First-principles data

## C3 Cl3 N3 in C2/c
HSE06+D3(BJ) results
theoretical electronic band gap: 5.30 eV

## Pd1 Se3 Sn1 Te1 in P2_1, -2% axial strain in the [010] direction
HSE06 results
theoretical electronic band gap: 0.63 eV

## O1 Si1 Sr3 in Imma, (100)-plane biaxial strain: +1%
r2SCANh results
theoretical electronic band gap: 0.77 eV
experimental value: O1 Si1 Sr3 (Pnma): optical gap = 0.84 eV (from a Tauc plot for a direct gap, at room temperature, by diffuse reflectance, on a pressed powder)

## Mg1 Pt1 Rh6 in C2/m, at p = 2.5 GPa
r2SCAN results
theoretical electronic band gap: 0.00 eV

## SiC in P3m1, +1.5% shear strain between [11-20] and [0001]
LDA results
theoretical electronic band gap: 1.60 eV
experimental value: unstrained SiC (hexagonal, P63mc): band gap = 3.26 eV

## F6 Fr2 Pd1 in Fm-3m
HSE06 results
theoretical electronic band gap: 4.58 eV

## rutile TiO2 in P42/mnm
HSE06 results
theoretical electronic band gap: 3.38 eV
experimental value: band gap = 3.0 eV (rutile)

## Sc2Si4O11 in P-1, at 1.5 GPa
DD-RSH-CAM results
theoretical electronic band gap: 8.59 eV

## scandium(III) sulfide (Sc2S3) in Fddd, -0.8% axial strain in the [001] direction
HSE06 results
theoretical electronic band gap: 1.95 eV
experimental value: unstrained Sc2S3 (Fddd): band gap = 2.8 eV

## sulphur dioxide (SO2) in Aea2, -1% axial strain in the [010] direction
GW (G₀W₀@r2SCAN) results
theoretical electronic band gap: 7.00 eV

## corundum-type Mg4Ta2O9 in P-3c1, at 3 GPa
HSE06 results
theoretical electronic band gap: 5.98 eV

## Ga2 O1 Si1 in I-42d, in the Al2SiO lattice
TPSS results
theoretical electronic band gap: 0.00 eV

## Al3 Ti2 W1 in Amm2
PBEsol results
theoretical electronic band gap: 0.00 eV

## Hf3 O1 in P-31c
MN12-SX results
theoretical electronic band gap: 0.00 eV

## Br2 La2 Si1 in R-3m
DD-r2SCANH results
theoretical electronic band gap: 0.90 eV

## Hf3B2 in P4/mbm
HSE06 results
theoretical electronic band gap: 0.00 eV

## Al1 H5 Na2 in P4/mmm
r2SCAN results
theoretical electronic band gap: 2.45 eV

## Ge1 In4 O14 Si3 in R-3m
GW (G₀W₀@PBE) results
theoretical electronic band gap: 3.45 eV

## Ga2 O8 Sb1 Ta1 in Cmmm, at p = 3 GPa
r2SCAN0 results
theoretical electronic band gap: 4.64 eV

## iron(II) telluride (FeTe) in P6_3/mmc
HSEsol results
theoretical electronic band gap: 0.00 eV

## Ag1 B1 Pt1 in P-3m1, -3% axial strain in the [11-20] direction
HSE12s results
theoretical electronic band gap: 0.00 eV

## ZnSnCl6 in R-3
HSE06 results
theoretical electronic band gap: 3.19 eV

## C1 Ge6 Si3 in R3m
LDA results
theoretical electronic band gap: 0.00 eV

## Ba1 F1 Ga1 Mg2 O4 in I4/mcm
HLE17 results
theoretical electronic band gap: 3.95 eV

## As1 Bi1 Ga1 La1 in C222_1, at p = 2 GPa
HSE06 results
theoretical electronic band gap: 0.00 eV

## Hf2 In1 Sc4 Tl1 in P4/mmm, +1.5% biaxial strain in (001), no Poisson relaxation
HSE06 results
theoretical electronic band gap: 0.00 eV

## Br6 Mn1 Ru1 in C2/m, (010)-plane biaxial strain: -1.6%
rev-vdW-DF2 results
theoretical electronic band gap: 0.00 eV

## Pd3 Sn1 in Fm-3m
HSE06 results
theoretical electronic band gap: 0.00 eV

## Cs2CdSnTeSe3 in Cmc21
r2SCANh results
theoretical electronic band gap: 2.62 eV

## Mo1 N4 W1 in P-6m2
PBEsol results
theoretical electronic band gap: 1.04 eV

## Al4 Pd2 Sc3 in P-6
rMS-RPBEl results
theoretical electronic band gap: 0.00 eV

## HfNbCoGe2 in C2/m, +2% biaxial strain in the (001) plane
OFR2 results
theoretical electronic band gap: 0.00 eV